Relaxed structures from a DFT study of interstitial Co in BAs (F-43m)

They can include metastable forms and reference structures, such as a clean host or a free molecule. Learned potentials proposed many of the starting structures, and made any amorphous part.

A periodic cell (As64B64Co, charge -1), relaxed in r2SCAN:
129
Lattice="-9.5689 0 9.5689 0 9.5689 9.5689 -9.5689 9.5689 0" pbc="T T T"
B -4.786 4.783 0.003
B -4.782 2.392 2.393
B -7.177 4.787 2.393
B -2.394 4.782 2.397
B -9.567 7.184 2.394
B -4.785 7.175 2.397
B -11.954 9.571 2.393
B -7.177 9.571 2.393
B -9.568 11.961 2.394
As -3.594 3.581 3.589
As -5.989 5.977 3.587
As -8.37 8.371 3.589
As -10.765 10.766 3.591
B -7.177 2.391 4.788
B -9.569 4.79 4.786
B -4.799 4.772 4.771
B -0.001 4.785 4.784
B -11.96 7.177 4.784
B -7.177 7.181 4.785
B -14.347 9.568 4.786
B -9.568 9.568 4.784
B -11.958 11.961 4.784
B -7.177 11.96 4.785
As -3.594 5.976 5.9
As -5.981 3.587 5.984
As -8.37 5.979 5.981
As -10.765 8.372 5.982
As -5.981 8.377 5.981
As -13.158 10.767 5.981
As -8.374 10.764 5.982
As -10.764 13.156 5.982
B -9.57 2.393 7.181
B -11.962 4.783 7.178
B -7.188 4.774 7.177
B -14.354 7.176 7.178
B -9.567 7.176 7.177
B -4.851 7.194 7.164
B -16.746 9.568 7.182
B -11.961 9.57 7.178
B -7.179 9.572 7.174
B -14.364 11.95 7.179
B -9.566 11.96 7.175
B -4.785 11.958 7.179
B -11.946 14.285 7.168
B -7.18 14.353 7.18
Co -3.396 6.183 8.16
As -8.375 3.584 8.373
As -10.764 5.98 8.373
As -6.022 5.987 8.368
As -13.157 8.373 8.373
As -8.371 8.374 8.374
As -3.593 8.45 8.377
As -15.553 10.759 8.373
As -10.764 10.766 8.375
As -5.987 10.767 8.378
As -13.15 13.114 8.37
As -8.373 13.152 8.379
As -10.69 15.542 8.38
B -9.565 0.005 9.57
B -9.57 4.782 9.571
B -4.774 4.794 9.559
B -11.962 7.175 9.571
B -7.189 7.177 9.581
B -14.355 9.566 9.572
B -9.568 9.569 9.567
B -4.797 9.583 9.583
B -11.96 11.948 9.583
B -16.74 11.966 9.57
B -7.178 11.961 9.568
B -2.394 11.957 9.571
B -9.555 14.34 9.586
B -7.18 16.744 9.571
B -11.949 16.753 9.632
As -10.768 3.586 10.767
As -13.158 5.979 10.769
As -8.377 5.981 10.77
As -15.551 8.369 10.768
As -10.764 8.373 10.766
As -5.98 8.369 10.768
As -17.937 10.769 10.764
As -13.156 10.759 10.771
As -8.372 10.764 10.768
As -3.592 10.764 10.773
As -15.539 13.168 10.758
As -10.767 13.155 10.77
As -5.983 13.155 10.768
As -8.372 15.546 10.774
As -13.152 15.551 10.807
As -10.763 17.943 10.761
B -9.57 7.174 11.962
B -11.963 9.569 11.963
B -7.177 9.565 11.964
B -14.354 11.964 11.96
B -9.571 11.96 11.966
B -11.96 14.343 11.977
B -16.744 14.352 11.962
B -14.362 16.745 11.975
As -10.763 5.984 13.155
As -13.154 8.377 13.155
As -8.375 8.371 13.162
As -15.547 10.766 13.157
As -10.765 10.762 13.162
As -5.979 10.764 13.159
As -17.942 13.159 13.159
As -13.157 13.152 13.164
As -8.373 13.158 13.16
As -15.553 15.549 13.163
As -10.762 15.549 13.155
As -13.155 17.943 13.155
B -11.957 7.182 14.338
B -14.353 9.571 14.352
B -9.575 9.562 14.363
B -11.963 11.962 14.356
B -14.355 14.351 14.357
B -16.744 16.743 14.357
As -13.154 10.768 15.546
As -10.762 13.158 15.549
As -13.156 15.55 15.549
As -17.94 15.552 15.546
As -10.772 8.365 15.558
As -8.374 10.763 15.552
As -15.551 13.155 15.553
As -15.549 17.944 15.55
B -11.957 9.585 16.742
B -19.124 16.748 16.743
As -10.761 10.767 17.939
As -13.158 13.155 17.944
As -15.551 15.548 17.944
As -17.941 17.944 17.94

A periodic cell (As27B27Co, charge +1, net moment 2 μB), relaxed in HSE06 with forces of up to 0.11 eV/Å left:
55
Lattice="-7.1767 0 7.1767 0 7.1767 7.1767 -7.1767 7.1767 0" pbc="T T T"
B -2.373 2.373 0.023
B -4.803 4.801 0.023
B -7.177 7.174 0.011
B -2.377 0.015 2.382
B -4.782 2.393 2.4
B -0.012 2.376 2.383
B -7.162 4.798 2.382
B -2.394 4.78 2.4
B -4.8 7.161 2.383
As -3.588 3.587 3.588
As -5.98 5.978 3.588
As -8.372 8.372 3.588
B -4.803 0.016 4.809
B -7.162 2.372 4.808
B -9.544 4.809 4.819
B -4.783 4.78 4.789
B -0.015 4.801 4.809
B -7.177 7.175 4.784
B -2.373 7.159 4.808
B -4.811 9.538 4.823
B -9.57 9.569 4.788
As -5.981 3.586 5.979
As -8.361 5.991 5.989
As -3.589 5.978 5.978
As -10.763 8.373 5.979
As -5.993 8.356 5.992
As -8.373 10.762 5.979
B -4.799 2.376 7.168
B -7.179 4.777 7.18
B -2.377 4.798 7.167
B -9.576 7.173 7.18
B -4.778 7.174 7.182
B -7.176 9.573 7.181
As -10.764 10.763 8.29
As -8.372 3.587 8.373
As -10.764 5.978 8.373
As -5.997 5.993 8.355
As -13.158 8.37 8.369
As -8.357 8.354 8.354
As -3.59 8.373 8.372
As -5.98 10.762 8.372
As -8.373 13.156 8.371
B -4.816 4.817 9.544
B -9.536 9.532 9.544
B -7.177 7.175 9.582
As -8.374 5.976 10.763
As -10.759 8.285 10.764
As -5.979 8.373 10.763
As -13.24 10.77 10.764
Co -10.761 10.771 10.755
As -8.288 10.756 10.761
As -10.771 13.245 10.762
As -8.368 8.367 13.162
As -10.768 10.76 13.246
As -13.16 13.159 13.161

A periodic cell (As27B27Co, net moment 1 μB), relaxed in HSE06 with forces of up to 0.13 eV/Å left:
55
Lattice="-7.1767 0 7.1767 0 7.1767 7.1767 -7.1767 7.1767 0" pbc="T T T"
B -2.385 2.379 0.018
B -4.792 4.792 0.017
B -7.177 7.174 0.006
B -2.386 0.008 2.39
B -4.785 2.391 2.4
B -0.008 2.379 2.388
B -7.168 4.793 2.388
B -2.392 4.781 2.4
B -4.79 7.165 2.389
As -3.588 3.586 3.588
As -5.981 5.981 3.585
As -8.372 8.369 3.585
B -4.792 0.011 4.802
B -7.167 2.38 4.803
B -9.553 4.803 4.825
B -4.785 4.782 4.789
B -0.009 4.792 4.802
B -7.177 7.175 4.788
B -2.386 7.162 4.801
B -4.799 9.546 4.826
B -9.568 9.568 4.79
As -5.98 3.585 5.982
As -8.368 5.983 5.984
As -3.589 5.977 5.981
As -10.765 8.372 5.981
As -5.986 8.366 5.985
As -8.373 10.765 5.982
B -4.792 2.381 7.171
B -7.178 4.782 7.182
B -2.385 4.792 7.171
B -9.57 7.174 7.183
B -4.783 7.176 7.184
B -7.176 9.568 7.183
As -10.765 10.763 8.309
As -8.373 3.584 8.371
As -10.766 5.979 8.372
As -5.987 5.983 8.366
As -13.155 8.369 8.371
As -8.368 8.366 8.366
As -3.587 8.37 8.373
As -5.981 10.766 8.371
As -8.374 13.157 8.372
B -4.8 4.808 9.549
B -7.176 7.175 9.575
B -9.554 9.542 9.551
Co -10.762 10.77 10.732
As -8.373 5.979 10.766
As -10.761 8.31 10.762
As -5.981 8.37 10.766
As -13.222 10.764 10.763
As -8.306 10.761 10.764
As -10.77 13.218 10.761
As -8.375 8.37 13.156
As -10.764 10.763 13.218
As -13.155 13.156 13.156

A periodic cell (As27B27Co, charge -1), relaxed in HSE06 with forces of up to 0.17 eV/Å left:
55
Lattice="-7.1767 0 7.1767 0 7.1767 7.1767 -7.1767 7.1767 0" pbc="T T T"
B -0.013 0.015 0.026
B -2.401 2.401 0.03
B -4.802 4.8 0.033
B -2.4 0.015 2.415
B -4.797 2.403 2.415
B -7.188 4.798 2.414
B -2.402 4.798 2.414
B -4.801 7.185 2.414
B -7.187 9.581 2.416
As -3.599 3.6 3.604
As -5.995 5.993 3.599
As -8.381 8.383 3.601
B -4.802 0.02 4.811
B -7.185 2.404 4.809
B -9.59 4.802 4.833
B -4.797 4.796 4.807
B -0.017 4.8 4.812
B -7.189 7.185 4.806
B -2.403 7.184 4.811
B -9.58 9.579 4.808
B -4.802 9.578 4.846
As -5.995 3.595 5.996
As -8.394 5.98 5.984
As -3.594 5.992 5.996
As -10.781 8.382 5.996
As -5.985 8.387 5.986
As -8.381 10.78 5.996
B -4.799 2.403 7.189
B -7.191 4.798 7.195
B -2.4 4.797 7.19
B -9.576 7.182 7.191
B -4.798 7.189 7.194
B -7.184 9.575 7.192
As -10.773 10.773 8.333
As -8.381 3.597 8.388
As -10.78 5.995 8.387
As -5.988 5.989 8.383
As -13.164 8.39 8.39
As -8.379 8.378 8.376
As -3.598 8.381 8.388
As -5.997 10.778 8.387
As -8.388 13.165 8.389
B -4.822 4.833 9.585
B -7.187 7.184 9.579
B -9.533 9.533 9.563
Co -10.77 10.723 10.635
As -8.382 5.995 10.785
As -10.766 8.343 10.766
As -5.997 8.382 10.781
As -13.2 10.787 10.776
As -8.351 10.763 10.764
As -10.786 13.205 10.773
As -8.387 8.388 13.17
As -10.781 10.778 13.215
As -13.168 13.169 13.173

A periodic cell (As27B27Co, charge +3), relaxed in HSE06 with forces of up to 0.16 eV/Å left:
55
Lattice="-7.1767 0 7.1767 0 7.1767 7.1767 -7.1767 7.1767 0" pbc="T T T"
B -0.025 2.354 2.343
B -4.817 7.145 2.34
B -2.405 4.768 2.374
As -3.598 3.577 3.583
As -5.984 5.968 3.589
As -8.38 8.367 3.59
B -4.858 9.481 4.748
B -2.403 2.387 4.767
B -9.551 4.811 4.788
B -4.788 4.771 4.768
B -0.021 4.79 4.783
B -2.383 7.147 4.786
B -7.179 7.17 4.75
As -5.989 3.576 5.968
As -8.354 6.001 6.002
As -3.6 5.963 5.981
As -10.776 8.365 5.967
As -5.998 8.356 6.02
As -8.384 10.752 5.979
B -4.806 2.369 7.146
B -7.183 4.762 7.148
B -9.591 7.171 7.149
B -2.383 4.79 7.156
B -4.78 7.162 7.165
B -0.015 7.16 7.163
B -2.39 9.529 7.169
B -7.191 9.573 7.166
B -4.822 11.961 7.167
As -10.783 10.751 8.302
As -8.378 3.586 8.369
As -10.766 5.969 8.367
As -6.003 5.983 8.363
As -13.17 8.356 8.352
As -8.376 8.352 8.365
As -3.599 8.364 8.383
As -5.989 10.753 8.38
As -8.382 13.147 8.368
B -4.813 4.795 9.521
B -2.388 7.174 9.539
B -9.563 9.543 9.517
B -7.177 11.968 9.536
B -7.189 7.167 9.562
B -4.794 9.56 9.558
As -8.384 5.966 10.76
As -10.784 8.263 10.766
As -5.991 8.364 10.761
Co -10.797 10.697 10.842
As -13.249 10.754 10.757
As -8.311 10.755 10.771
As -10.779 13.219 10.767
B -4.816 7.177 11.96
B -7.179 9.539 11.961
As -8.378 8.354 13.158
As -13.173 13.151 13.158
As -10.74 10.786 13.257

A periodic cell (As27B27Co, charge +3, net moment 2 μB), relaxed in HSE06 with forces of up to 0.10 eV/Å left:
55
Lattice="-7.1767 0 7.1767 0 7.1767 7.1767 -7.1767 7.1767 0" pbc="T T T"
B -2.373 2.371 0.004
B -4.803 4.802 0.004
B -2.374 0.014 2.362
B -0.016 2.371 2.362
B -7.162 4.801 2.362
B -2.394 4.78 2.386
B -4.802 7.159 2.362
As -3.588 3.586 3.598
As -5.979 5.976 3.6
As -8.375 8.374 3.6
B -4.803 0.013 4.795
B -7.163 2.373 4.795
B -2.395 2.394 4.776
B -9.527 4.824 4.786
B -4.781 4.779 4.775
B -0.014 4.801 4.795
B -7.177 7.174 4.759
B -2.374 7.16 4.795
B -4.827 9.524 4.784
As -5.977 3.586 5.987
As -8.355 5.996 6.023
As -3.588 5.975 5.988
As -10.765 8.375 5.987
As -5.998 8.354 6.022
As -8.375 10.764 5.987
B -4.799 2.376 7.159
B -7.172 4.771 7.168
B -2.377 4.797 7.159
B -9.579 7.179 7.168
B -4.774 7.171 7.168
B 0 7.175 7.174
B -7.18 9.578 7.168
As -10.765 10.763 8.299
As -8.373 3.59 8.387
As -10.761 5.977 8.387
As -5.991 5.991 8.378
As -13.159 8.368 8.375
As -8.361 8.358 8.378
As -3.591 8.373 8.387
As -5.98 10.76 8.386
As -8.37 13.158 8.375
B -4.8 4.797 9.528
B -9.553 9.552 9.528
B -7.176 7.175 9.573
B -4.783 9.57 9.562
As -8.375 5.976 10.775
As -10.774 8.277 10.777
As -5.978 8.374 10.776
As -13.25 10.754 10.777
Co -10.767 10.764 10.817
As -8.282 10.771 10.777
As -10.756 13.25 10.778
As -8.368 8.366 13.168
As -13.162 13.161 13.169
As -10.764 10.764 13.275

A periodic cell (As27B27Co, charge +1, net moment 2 μB), relaxed in DD-RSH-CAM with forces of up to 0.15 eV/Å left:
55
Lattice="-7.1767 0 7.1767 0 7.1767 7.1767 -7.1767 7.1767 0" pbc="T T T"
B -2.373 2.372 0.025
B -4.803 4.801 0.025
B -7.177 7.173 0.012
B -2.376 0.017 2.381
B -4.782 2.393 2.4
B -0.014 2.375 2.383
B -7.16 4.798 2.382
B -2.394 4.779 2.4
B -4.801 7.159 2.382
As -3.588 3.587 3.587
As -5.98 5.978 3.588
As -8.372 8.372 3.587
B -4.804 0.018 4.81
B -7.159 2.37 4.809
B -2.394 2.393 4.788
B -9.543 4.811 4.821
B -4.783 4.78 4.789
B -0.018 4.802 4.81
B -7.176 7.175 4.784
B -2.372 7.157 4.81
B -4.813 9.537 4.824
As -5.981 3.587 5.978
As -8.36 5.992 5.99
As -3.59 5.978 5.977
As -10.763 8.373 5.979
As -5.995 8.355 5.993
As -8.374 10.762 5.979
B -4.8 2.375 7.166
B -7.179 4.776 7.18
B -2.377 4.798 7.165
B -9.576 7.173 7.18
B -4.778 7.174 7.182
B -7.175 9.573 7.181
As -10.764 10.763 8.282
As -8.372 3.588 8.373
As -10.763 5.978 8.373
As -5.999 5.995 8.353
As -13.158 8.37 8.37
As -8.355 8.352 8.352
As -3.59 8.373 8.372
As -5.979 10.762 8.372
As -8.373 13.156 8.371
B -4.818 4.819 9.543
B -9.534 9.53 9.543
B -7.177 7.175 9.583
As -8.374 5.976 10.762
As -10.759 8.277 10.764
As -5.979 8.373 10.762
As -13.248 10.77 10.764
Co -10.762 10.77 10.755
As -8.279 10.756 10.761
As -10.772 13.253 10.762
As -8.368 8.367 13.162
As -13.16 13.159 13.161
As -10.768 10.76 13.254

A periodic cell (As27B27Co, net moment 1 μB), relaxed in DD-RSH-CAM:
55
Lattice="-7.1767 0 7.1767 0 7.1767 7.1767 -7.1767 7.1767 0" pbc="T T T"
B -2.384 2.375 0.021
B -4.792 4.796 0.02
B -7.177 7.174 0.007
B -2.386 0.012 2.387
B -4.785 2.392 2.4
B -0.008 2.378 2.387
B -7.169 4.794 2.387
B -2.392 4.781 2.4
B -4.79 7.161 2.387
As -3.588 3.586 3.588
As -5.98 5.979 3.583
As -8.373 8.371 3.583
B -4.792 0.015 4.806
B -7.166 2.378 4.804
B -9.559 4.805 4.824
B -4.786 4.781 4.789
B -0.009 4.795 4.803
B -7.177 7.175 4.785
B -2.385 7.158 4.805
B -4.794 9.544 4.825
B -9.567 9.569 4.79
As -5.979 3.583 5.982
As -8.368 5.984 5.984
As -3.591 5.977 5.981
As -10.762 8.372 5.981
As -5.986 8.365 5.984
As -8.373 10.767 5.981
B -4.791 2.377 7.169
B -7.178 4.78 7.182
B -2.385 4.796 7.169
B -9.569 7.175 7.184
B -4.784 7.175 7.184
B -7.176 9.57 7.183
As -10.765 10.763 8.298
As -8.374 3.583 8.371
As -10.764 5.978 8.373
As -5.987 5.982 8.366
As -13.155 8.368 8.371
As -8.367 8.367 8.367
As -3.589 8.371 8.373
As -5.98 10.767 8.371
As -8.375 13.158 8.371
B -4.794 4.811 9.547
B -9.56 9.54 9.549
B -7.176 7.175 9.577
Co -10.763 10.77 10.736
As -8.373 5.98 10.766
As -10.759 8.297 10.761
As -5.98 8.37 10.766
As -13.228 10.766 10.762
As -8.301 10.759 10.763
As -10.771 13.232 10.76
As -8.375 8.368 13.157
As -10.764 10.762 13.233
As -13.155 13.158 13.157

A periodic cell (As27B27Co, charge -1), relaxed in DD-RSH-CAM with forces of up to 0.17 eV/Å left:
55
Lattice="-7.1767 0 7.1767 0 7.1767 7.1767 -7.1767 7.1767 0" pbc="T T T"
B -0.012 0.014 0.025
B -2.4 2.4 0.028
B -4.802 4.8 0.03
B -2.398 0.015 2.412
B -4.796 2.403 2.414
B -0.014 2.401 2.414
B -7.185 4.8 2.412
B -2.403 4.798 2.413
B -4.803 7.182 2.413
As -3.599 3.6 3.604
As -5.995 5.992 3.598
As -8.382 8.383 3.599
B -4.801 0.02 4.81
B -7.182 2.403 4.809
B -9.587 4.8 4.825
B -4.797 4.796 4.808
B -0.019 4.8 4.811
B -7.189 7.185 4.805
B -2.403 7.183 4.81
B -9.58 9.579 4.808
B -4.803 9.58 4.836
As -5.994 3.594 5.996
As -8.393 5.981 5.986
As -3.593 5.991 5.996
As -10.782 8.382 5.996
As -5.985 8.388 5.987
As -8.382 10.781 5.996
B -4.799 2.403 7.189
B -7.189 4.797 7.197
B -2.401 4.797 7.19
B -9.577 7.185 7.194
B -4.797 7.187 7.196
B -7.185 9.575 7.194
As -10.774 10.773 8.334
As -8.383 3.595 8.387
As -10.781 5.994 8.386
As -5.984 5.984 8.388
As -13.165 8.39 8.389
As -8.386 8.385 8.383
As -3.596 8.382 8.387
As -5.995 10.779 8.386
As -8.387 13.165 8.386
B -4.815 4.822 9.592
B -7.187 7.184 9.579
B -9.544 9.544 9.575
Co -10.77 10.728 10.648
As -8.383 5.994 10.784
As -10.771 8.337 10.766
As -5.995 8.382 10.78
As -13.209 10.784 10.774
As -8.342 10.767 10.765
As -10.782 13.211 10.771
As -8.386 8.387 13.167
As -10.78 10.777 13.214
As -13.169 13.169 13.171

A periodic cell (As27B27Co, charge +3), relaxed in DD-RSH-CAM with forces of up to 0.18 eV/Å left:
55
Lattice="-7.1767 0 7.1767 0 7.1767 7.1767 -7.1767 7.1767 0" pbc="T T T"
B -0.025 2.364 2.347
B -4.81 7.147 2.348
B -2.404 4.771 2.372
As -3.596 3.578 3.587
As -5.985 5.968 3.588
As -8.38 8.366 3.589
B -7.182 7.169 4.75
B -2.403 2.384 4.763
B -9.543 4.811 4.787
B -4.79 4.771 4.763
B -0.026 4.787 4.784
B -2.387 7.146 4.784
B -4.852 9.497 4.766
As -5.987 3.579 5.975
As -8.36 5.993 6.001
As -3.601 5.963 5.984
As -10.772 8.365 5.975
As -6 8.352 6.014
As -8.388 10.751 5.984
B -4.807 2.368 7.142
B -7.186 4.765 7.151
B -2.384 4.791 7.153
B -9.587 7.166 7.152
B -4.785 7.163 7.16
B -0.012 7.164 7.159
B -2.392 9.534 7.17
B -7.19 9.567 7.161
B -4.818 11.957 7.169
As -10.782 10.75 8.291
As -8.381 3.581 8.373
As -10.772 5.967 8.371
As -6.004 5.982 8.364
As -13.17 8.357 8.362
As -8.375 8.35 8.365
As -3.598 8.361 8.384
As -5.992 10.753 8.383
As -8.379 13.149 8.37
B -4.818 4.799 9.509
B -2.388 7.175 9.538
B -9.556 9.54 9.509
B -7.176 11.964 9.539
B -7.191 7.165 9.555
B -4.793 9.559 9.556
As -8.384 5.966 10.766
As -10.78 8.265 10.767
As -5.992 8.361 10.763
Co -10.794 10.716 10.817
As -13.256 10.753 10.764
As -8.301 10.752 10.769
As -10.779 13.226 10.769
B -4.812 7.182 11.96
B -7.17 9.541 11.961
As -8.382 8.357 13.156
As -13.17 13.148 13.157
As -10.756 10.77 13.259

A periodic cell (As27B27Co, charge +3, net moment 2 μB), relaxed in DD-RSH-CAM with forces of up to 0.23 eV/Å left:
55
Lattice="-7.1767 0 7.1767 0 7.1767 7.1767 -7.1767 7.1767 0" pbc="T T T"
B -2.371 2.37 0.014
B -4.805 4.803 0.014
B -7.177 7.175 0
B -2.373 0.019 2.368
B -4.782 2.394 2.39
B -0.02 2.371 2.367
B -7.157 4.802 2.367
B -2.394 4.779 2.39
B -4.803 7.154 2.368
As -3.588 3.587 3.595
As -5.978 5.976 3.596
As -8.375 8.374 3.596
B -4.805 0.02 4.8
B -7.157 2.371 4.8
B -2.394 2.394 4.777
B -9.518 4.834 4.801
B -4.782 4.78 4.777
B -0.019 4.803 4.8
B -7.177 7.175 4.765
B -2.372 7.154 4.8
B -4.836 9.516 4.802
As -5.977 3.588 5.984
As -8.352 5.998 6.022
As -3.591 5.975 5.984
As -10.763 8.375 5.984
As -6.002 8.351 6.022
As -8.376 10.762 5.984
B -4.802 2.373 7.154
B -7.174 4.771 7.173
B -2.374 4.8 7.154
B -9.581 7.177 7.173
B -4.772 7.172 7.173
B -7.179 9.579 7.173
As -10.765 10.763 8.273
As -8.373 3.589 8.384
As -10.762 5.977 8.385
As -5.998 5.997 8.367
As -13.159 8.369 8.374
As -8.355 8.352 8.367
As -3.591 8.373 8.384
As -5.98 10.761 8.384
As -8.371 13.158 8.374
B -4.814 4.812 9.516
B -9.539 9.537 9.516
B -7.176 7.175 9.575
As -8.375 5.975 10.77
As -10.773 8.259 10.778
As -5.978 8.375 10.771
As -13.267 10.757 10.776
Co -10.765 10.763 10.809
As -8.264 10.77 10.775
As -10.757 13.268 10.777
As -8.369 8.367 13.166
As -13.161 13.16 13.166
As -10.765 10.763 13.287
